Computed values

- ordered In0.75Al0.25P (R3m, #160): PBEsol ρ 4.269 g/cm³, mean nearest-neighbour distance 2.472 Å, a 4.083 Å, lattice constant c 40.03 Å, average of the 4 shortest interatomic distances from the P site 2.502 Å
- cubic TaC, uniaxially strained by -1.5% along [111]: LAK density of states at the Fermi level 0.295 states/eV per atom, average Fermi velocity 10.41 10⁵ m/s
- SnSiO4 (P21), -1% biaxial strain in the (010) plane: PET-MAD-S 1.6 (machine-learned potential) elastic strain energy 0.538 meV atom⁻¹, average in-plane stress (tensile positive) -0.598 GPa
- ordered Ga0.75Al0.25N (Amm2, #38), under 1.5 GPa pressure: GLLB-SC directional harmonic mean hole mass ⟨1/m_h*⟩⁻¹ 0.493 m₀
- WMoS3Se (P3m1, #156), (0001) biaxial strain, ε_∥ = +1.6%, ε_⊥ = 0: GFN1-xTB (tight binding) (remark: doubtful: it relaxed to a cell whose proportions differ from the given one's by over 8%) elastic strain energy 5.630 meV atom⁻¹, average in-plane stress (tensile positive) 3.065 GPa
- ordered Si0.5Sn0.5 (P63mc, #186): LDA volume 26.4 A^3/atom
- TiMoN2 (P-3m1): PBEsol ρ 7.428 g/cm³, mean nearest-neighbour distance 2.127 Å, a 2.832 Å, lattice constant c 5.528 Å, average of the 6 shortest interatomic distances from the Ti site 2.112 Å
- Ge3C (P3m1, #156), under 12 GPa pressure: LDA a 3.433 Å, lattice constant c 11.76 Å, ρ 6.362 g/cm³, mean nearest-neighbour distance 2.072 Å, shortest C–neighbor distance in the first coordination shell 1.936 Å, maximum first-shell bond length around carbon 2.056 Å
- niobium tin oxide (NbSnO4) (Cmmm, #65), under 3 GPa pressure: PBE volume 12.4 A^3/atom
- copper aluminum selenide (CuAlSe2) (R-3m, #166): PBE calculated direct band gap 1.647 eV; vs measured: CuAlSe2 (I-42d): band gap = 2.7 eV
- cobalt tungsten phosphide (CoWP) (Pnma, #62), +0.5% isotropic strain within the (001) plane: PBE elastic strain energy 0.850 meV atom⁻¹, average in-plane stress (tensile positive) 2.229 GPa
- L12 Ni3Pt (Pm-3m, #221): EAM (force field) G_H 70.12 GPa, isotropic Young's modulus in the Voigt–Reuss–Hill (VRH) scheme 189.4 GPa, elastic stiffness c11 263.0 GPa, elastic stiffness c12 185.1 GPa, elastic stiffness c44 103.9 GPa
- ordered In0.5Ga0.5Sb (P3m1, #156), -2% isotropic strain within the (0001) plane: WC elastic strain energy 8.141 meV atom⁻¹, average in-plane stress (tensile positive) -2.117 GPa
- β-NaS, +1% isotropic strain within the (0001) plane: PBE volume 23.3 A^3/atom; vs measured: unstrained NaS (R-3m): volume = 26.23 Å³/atom (diffraction)
- aluminum antimonide (AlSb) (F-43m, #216), uniaxially strained by +1% along [111]: GW (G₀W₀@PBE) (remark: doubtful: the k-points may have missed a band edge, or a crossing of bands) calculated band gap E_g 1.68 eV; vs measured: unstrained AlSb (sphalerite, F-43m): band gap = 1.6 eV (298 K)
- NiAs-type RhBi (P63/mmc): PBEsol density of states at the Fermi level 0.688 states/eV per atom, average Fermi velocity 5.967 10⁵ m/s
- La2Ag4TlCd intermetallic (P4/mmm, #123): vdW-DF-cx density of states within about 0.2 eV of the Fermi energy 0.698 states/eV per atom
- scheelite-type HfSiO4 (I41/a): LDA volume 9.4 A^3/atom; vs measured: HfSiO4 (I41/amd): volume = 10.73 Å³/atom (diffraction)
- iron platinum germanide (FePtGe2) (P21, #4), +2.4% isotropic strain within the (001) plane: PBE a 4.905 Å, b-axis lattice constant 4.823 Å, lattice constant c 5.126 Å, ρ 10.85 g/cm³, mean nearest-neighbour distance 2.433 Å, shortest Fe–neighbor distance in the first coordination shell 2.403 Å
- MoFeNi intermetallic (P3m1, #156): EAM (force field) volume 13.5 A^3/atom
- Li6O2ClBr (P4/mmm, #123), -2% isotropic strain within the (001) plane: MACE-MPA-0 (machine-learned potential) (remark: without LO-TO splitting) highest-frequency Γ mode without LO–TO splitting 557 cm⁻¹
- CsCl-type RuSi (Pm-3m, #221): MACE-MPA-0 (machine-learned potential) G_H 119.2 GPa, isotropic Young's modulus in the Voigt–Reuss–Hill (VRH) scheme 316.7 GPa, elastic stiffness c11 548.8 GPa, elastic stiffness c12 188.2 GPa, elastic stiffness c44 89.78 GPa, Poisson's ratio (Hill) 0.329
- SrGa2Al2 intermetallic (C2/m, #12): PBEsol density of states within about 0.2 eV of the Fermi energy 0.246 states/eV per atom
- In2Ga2Al3P7 (I-4m2), -2% uniaxial strain along [001]: PBEsol a 3.968 Å, lattice constant c 38.26 Å, ρ 3.677 g/cm³, mean nearest-neighbour distance 2.389 Å, shortest P–neighbor distance in the first coordination shell 2.365 Å, maximum first-shell bond length around phosphorus 2.510 Å
- gold antimonide (Au2Sb) (P4/nmm, #129): PBEsol ρ 14.15 g/cm³, mean nearest-neighbour distance 2.817 Å, a 4.060 Å, lattice constant c 7.343 Å, mean radius of the first coordination shell around the gold site 2.949 Å
- Mn6ZnGeC2 (P4/mmm, #123): PBE (remark: doubtful: it includes the strain energy of another functional's geometry) formation energy -0.06 eV per atom
- ordered W0.5Mo0.5O3 (Pmm2, #25): PBEsol (remark: doubtful: the gap is so narrow that the bands may be inverted) conduction-band effective mass 0.22 m₀
- LaTaN2O (Fmmm, #69), uniaxially strained by -2% along [010]: PBE (remark: doubtful) directional harmonic mean hole mass ⟨1/m_h*⟩⁻¹ 0.326 m₀
- ordered W0.25Mo0.75N (P3m1, #156), +1.6% isotropic strain within the (0001) plane: LDA density of states within about 0.4 eV of the Fermi energy 0.395 states/eV per atom, elastic strain energy 11.29 meV atom⁻¹, average in-plane stress (tensile positive) 11.46 GPa
- FeNi3B4 (Pm): PBE (remark: doubtful: it includes the strain energy of another functional's geometry) formation energy -0.27 eV per atom
- Zn2SSe (P3m1): PBEsol volume 20.8 A^3/atom
- BaSrHfSnO6 (Pmmm, #47): r2SCAN lowest q = 0 optical phonon frequency ν_opt (minus sign if imaginary) -46.29 cm⁻¹